First-principles data

optB86b-vdW run on ScZr2 (I4/mmm) finished: lowest optical phonon at the zone centre (negative if imaginary) = 78.07 cm⁻¹
DFT-PBEsol run on Y2HfAs3 (P-3m1), lattice parameters set to Y2HfP3 values finished: calculated band gap = 0.0 eV
DFT-HSE06 run on ordered InAl0.5Ga0.5S3 (P1) (remark: doubtful) finished: hole mass (harmonic mean over directions) = 0.636 m_e
WC run on Fe3InSn2 (P6/mmm) (remark: not the ground state) finished: formation energy = 0.0 eV/atom
optB88-vdW run on Pb4Se3S (Cm) finished: electron effective mass = 0.26 m_e
DFT-PBEsol run on InGa3P4 (P3m1), -2.4% biaxial strain in the (10-10) plane finished: lowest optical phonon at the zone centre (negative if imaginary) = 45.47 cm⁻¹
PET-OMAD-S (machine-learned potential) run on Ba4MgTe5 (R-3m) finished: bulk modulus = 34 GPa
DFT-HSE06 run on NbRh (Cmmm) finished: calculated band gap = 0.0 eV [experiment: NbRh (L1_0, P4/mmm): band gap 0 eV (a metal, no gap)]
optPBE-vdW run on fluorite-type LaH2 finished: volume = 15 Å³/atom [experiment: volume 15.00 Å³/atom (diffraction)]
DFT-HSE06 run on Pb4CdS3Se2 (I4mm), (110) biaxial strain, ε = +1.5% finished: calculated band gap = 0.9 eV
r2SCAN+rVV10 run on WOF3 (Cmcm), (100) biaxial strain, ε = +1.6% (remark: without LO-TO splitting) finished: highest zone-center phonon = 817 cm-1
DFT-HSE06 run on ordered CdS0.25Se0.75 (Pmn21), P = 4.5 GPa (remark: without LO-TO splitting) finished: highest zone-center phonon = 296 cm-1
SCAN run on WPt2Cu (Pmmm) (remark: doubtful: it includes the strain energy of another functional's geometry) finished: formation energy = -0.3 eV/atom
DFT-PBEsol run on BaMgC4 (Cmmm) finished: electron effective mass = 0.53 m_e
HSE06+D3 run on AsSeCl (P3m1), at 1 GPa (remark: without LO-TO splitting) finished: highest zone-center phonon = 293 cm-1
MS0 run on Fe3Pt3Sb2As (P-6), on the lattice of Fe3Ni3Sb2As finished: magnetic moment = 0.8 μB/atom
BLYP run on V2Al5Zn (Cmmm) (remark: doubtful: it includes the strain energy of another functional's geometry) finished: formation energy = -0.2 eV/atom
r2SCAN+SOC run on PbSn2ZnTe4 (C2/m) (remark: doubtful: it includes the strain energy of another functional's geometry) finished: formation energy = -0.3 eV/atom
rSCAN run on Ru2RhAl3 (Cmmm) (remark: doubtful: it includes the strain energy of another functional's geometry) finished: formation energy = -0.9 eV/atom
DFT-r2SCAN run on bct Si (I4/mmm), uniaxial [001] strain of +0.75% finished: energy relative to the unstrained cell = 0.671 meV/atom, uniaxial stress, positive in tension = 1.349 GPa
DFT-PBEsol run on Mg5Li (P-62m), lattice parameters set to Mg5Zn values finished: density of states within about 0.2 eV of the Fermi level = 0.325 states/eV per atom, Drude plasma energy (mean over directions) = 6.176 eV, Drude plasma energy (in the basal plane) = 6.003 eV, Drude plasma energy (along c) = 6.510 eV, resistivity times mean free path, ρλ (mean over directions) = 12.53 10⁻¹⁶ Ω m², resistivity times mean free path, ρλ (in the basal plane) = 13.21 10⁻¹⁶ Ω m²
MACE-MPA-0 (machine-learned potential) run on SnPbGe2 (Pmc21) finished: lowest optical phonon at the zone centre (negative if imaginary) = 29.67 cm⁻¹
rev-vdW-DF2 run on Ba2Cu2In (Immm) finished: formation energy = -0.2 eV/atom
RPA@r2SCAN run on Sc2CF2 (P-3m1) finished: formation energy = -2.6 eV/atom
PET-OMat-S (machine-learned potential) run on HfRhNiCu (Pmmm) finished: volume = 14 Å³/atom
optB86b-vdW run on Ba2IrBiO6 (P-1) finished: magnetic moment = 0.2 μB/atom
DFT-HSE06 run on Al2InGaNSb3 (Amm2) finished: volume = 27 Å³/atom
GFN1-xTB (tight binding) run on 3R-WS2 (R3m), -1.2% uniaxial strain along [1-100] (remark: doubtful: it relaxed to a cell whose proportions differ from the given one's by over 8%) finished: energy relative to the unstrained cell = 1.534 meV/atom, uniaxial stress, positive in tension = -2.454 GPa
Stillinger-Weber (force field) run on β-HgS (F-43m) finished: volume = 25 Å³/atom [experiment: volume 25.05 Å³/atom (diffraction)]
PET-OMat-S (machine-learned potential) run on Ni5Tl (Cmmm) finished: volume = 13 Å³/atom
DFT-r2SCAN run on ordered In0.5Ga0.5P0.25As0.75 (P3m1), uniaxial [0001] strain of +2.4% finished: volume = 25 Å³/atom
DFT-HSE06 run on PrCrO3 (R-3c) (remark: doubtful) finished: calculated band gap = 3.8 eV [experiment: PrCrO3 (Pnma): band gap 3.2 eV (powder, diffuse reflectance)]